Simulation summary

MoTeO6 (Pmn21, No. 31), +2% (010) biaxial strain; DFT-PBE (remark: doubtful); N(E) within ~0.4 eV of EF 0.203 states/eV per atom
Cs2NaAgF6 (Fm-3m); PET-MAD-S 1.6 (machine-learned potential); V/N 17 Å3/atom
In2AlGaO6 (R3, No. 146); HSE06@PBE; computed minimum direct band gap 3.780 eV
BaCaAl8 (C2/m); DFT-PBE; V/N 23 Å3/atom
HfO2 (P42/nmc), +1.5% biaxial strain in the (001) plane; DFT-PBEsol (remark: without LO-TO splitting); top zone-centre optical mode 654 cm-1 [expt.: unstrained HfO2 (monoclinic, P21/c): highest zone-centre phonon 774 cm⁻¹ (highest Raman-active mode, Raman spectroscopy)]
CuAgInSn (P3m1, No. 156); MACE-MPA-0 (machine-learned potential); V/N 22 Å3/atom
NiSi2 (Fm-3m), +1.5% biaxial strain in the (001) plane; DFT-PBE; V/N 14 Å3/atom [expt.: unstrained NiSi2 (Fm-3m): volume 13.17 Å³/atom (diffraction)]
SbB3O6 (C2, No. 5); SevenNet-l3i5 (machine-learned potential); E_f -2.1 eV/atom
Cd2SeTe (R3m, No. 160); DFT (r2SCAN); density ρ 5.595 g/cm3; average nearest-neighbor distance ⟨dNN⟩ 2.705 Å; a-axis lattice constant 4.490 Å; c-axis lattice parameter 22.00 Å; minimum nearest-neighbour distance for Cd 2.655 Å
ZrCo6Ge4Si2 (P-6m2, No. 187); DFT (r2SCAN); E_f -0.3 eV/atom
GeBi2S4, sheet, lattice fixed to that of GeBi2Se4; DFT (r2SCAN) (remark: doubtful); work function φ 6.4 eV
InGa2AlO6 (R3); DFT (r2SCAN); electron band mass 0.28 m_e